DFT results

| compound | symmetry | case | method | remark | result | expt. |
|---|---|---|---|---|---|---|
| YGe3 | Cmcm, no. 63 | +2% [010] uniaxial strain | HSE03 | without LO-TO splitting | highest optical phonon frequency at Γ 247 cm-1 | - |
| SnHfSiGeO7 | P1, no. 1 | - | LDA | - | calculated VBM–CBM gap 2.97 eV | - |
| HgSc4Sb4S | R3m, no. 160 | - | mBEEF | - | calculated smallest direct gap 0.944 eV | - |
| ZrHf3N4 | I4/mmm, no. 139 | - | HSEsol | - | D(E) averaged from about 0.2 eV below to about 0.2 eV above EF 0.259 states/eV per atom | - |
| Al3Ni2 | Cmmm, no. 65 | - | SevenNet-l3i5 (machine-learned potential) | - | V/N 13.5 Å^3/atom | - |
| Zr4ZnAg3In4 | Imm2, no. 44 | - | r2SCAN | - | formation energy from the elements -0.27 eV per atom | - |
| Ti4TaAg3Al2 | P4mm | on the lattice of Ti4TaRu3Al2 | AM05 | - | D(E) averaged from about 0.2 eV below to about 0.2 eV above EF 1.075 states/eV per atom; degree of spin polarisation around EF 0.17 %; largest atomic spin magnetic moment 0.286 μ_B | - |
| Al4P3As | I-42m, no. 121 | +1.2% [001] uniaxial strain | PET-OMat-S (machine-learned potential) | - | V/N 21.6 Å^3/atom | - |
| GaScGe2O7 | C2 | - | PBEsol | - | V/N 11.8 Å^3/atom | - |
| Hf4AuSiC2 | P-6m2, no. 187 | - | PET-MAD-S 1.6 (machine-learned potential) | - | K0 153 GPa | - |
| FeCo2Pt6Ni3 | C2/m, no. 12 | - | EAM (force field) | - | K0 220 GPa | - |
| Y4Te3S4 | C2/m, no. 12 | - | PET-MAD-S 1.6 (machine-learned potential) | - | formation energy from the elements -2.03 eV per atom | - |
| Ti4PdInC2 | P-6m2, no. 187 | - | PBEsol | - | D(E) averaged from about 0.2 eV below to about 0.2 eV above EF 0.684 states/eV per atom; GH 76.12 GPa; Young's modulus E in the Hill approximation 197.0 GPa; second-order elastic constant C11 296.0 GPa; second-order elastic constant C12 97.62 GPa; second-order elastic constant C13 91.67 GPa | - |
| HfTiCu | I4mm | - | PBEsol | - | second-order elastic constant C13 108.8 GPa; second-order elastic constant C33 178.7 GPa; second-order elastic constant C44 79.28 GPa; isotropically averaged Drude plasma energy 3.428 eV; ab-plane unscreened plasma frequency 3.614 eV; unscreened plasma frequency along c 3.023 eV | - |
| Mn3AuN | P-4m2, no. 115 | - | PBEsol | - | ρ_calc 10.73 g/cm³; mean NN distance 2.079 Å; unit cell dimension a 3.912 Å; lattice parameter c 3.798 Å; average distance from the Au site to its 12 nearest neighbors 2.740 Å | - |
| TaV2C3 | P4/nmm, no. 129 | - | LDA | - | D(E) averaged from about 0.4 eV below to about 0.4 eV above EF 0.519 states/eV per atom | - |
| ZrTe | P4/nmm, no. 129 | under biaxial strain of +2.4% in the (001) plane | optB88-vdW | without LO-TO splitting | highest optical phonon frequency at Γ 187 cm-1 | - |
| LaGaOS2 | Pbcm, no. 57 | - | MACE-MPA-0 (machine-learned potential) | - | formation energy from the elements -1.96 eV per atom | - |
| K4Se3S | P3m1, no. 156 | - | LDA | doubtful: it includes the strain energy of another functional's geometry | excess enthalpy over a mechanical mixture of P63/mmc KS and P63/mmc KSe 6.222 meV per atom | - |
| Zn2Cu | P4/nmm, no. 129 | under biaxial strain of -3.6% in the (001) plane | r2SCAN | - | D(E) averaged from about 0.2 eV below to about 0.2 eV above EF 0.204 states/eV per atom; direction-averaged in-plane stress σip (positive for tension) -1.294 GPa | - |
| BaIn2O4 | Fd-3m | at 4.5 GPa | MACE-MPA-0 (machine-learned potential) | - | V/N 16.3 Å^3/atom | BaIn2O4 (P21/c) at ambient pressure: volume = 14.68 Å³/atom (diffraction) |
| Mg2STe | R3m, no. 160 | - | PET-MAD-S 1.6 (machine-learned potential) | - | formation energy from the elements -1.32 eV per atom | - |
| 8H-SiC | P63mc | at 2.5 GPa | PBEsol | - | calculated VBM–CBM gap 1.65 eV | SiC (8H, P63mc) at ambient pressure: band gap = 2.86 eV (indirect, exciton gap) |
| GaAl4N5 | I-4, no. 82 | - | PBEsol+D3(BJ) | doubtful: it includes the strain energy of another functional's geometry | formation energy from the elements -1.38 eV per atom | - |
| Ti4Fe | I4/m, no. 87 | - | HSEsol | - | D(E) averaged from about 0.2 eV below to about 0.2 eV above EF 0.835 states/eV per atom | - |
| KInC2O6 | R-3, no. 148 | biaxially strained by +1.6% in the (0001) plane, cell otherwise fixed | HISS | - | calculated smallest direct gap 7.027 eV; ΔE vs. the undeformed cell 3.548 meV per atom; direction-averaged in-plane stress σip (positive for tension) 2.685 GPa | - |
| LaRhPoO6 | P312, no. 149 | - | PBEsol | - | formation energy from the elements -1.63 eV per atom | - |
| Zn3CoN | P4/mmm, no. 123 | - | PBEsol | - | total magnetic moment per atom 0.12 Bohr magnetons per atom | - |
| K3LiO2 | Ibam, no. 72 | - | r2SCAN | - | minimum optical phonon frequency ω_min at the Γ point (imaginary modes negative) 43.32 cm-1 | - |
| LaLuAg2Cu2Zn6 | Imm2 | +1.6% biaxial strain in the (010) plane, other dimensions held | PBEsol | - | D(E) averaged from about 0.4 eV below to about 0.4 eV above EF 0.481 states/eV per atom; ΔE vs. the undeformed cell 5.626 meV per atom; direction-averaged in-plane stress σip (positive for tension) 3.152 GPa | - |
| Hg3Zn3Se4Te2 | Cm | at 0.5 GPa | r2SCAN | - | calculated smallest direct gap 0.321 eV | - |
| NbO | Pm-3m, no. 221 | +1% [111] uniaxial strain | r2SCAN | - | unit cell dimension a 4.224 Å; ρ_calc 7.200 g/cm³; mean NN distance 2.112 Å; shortest bond length from Nb to its first coordination sphere 2.112 Å; distance from niobium to the furthest atom in its first coordination sphere 2.112 Å; avg. transverse strain εT -0.296 % | NbO (NaCl type with ordered vacancies, Pm-3m): a = 4.2 Å (at 1:1 composition, vacancies on both sublattices); unstrained NbO (cubic, Pm-3m): density = 7.3 g/cm³ (theoretical density) |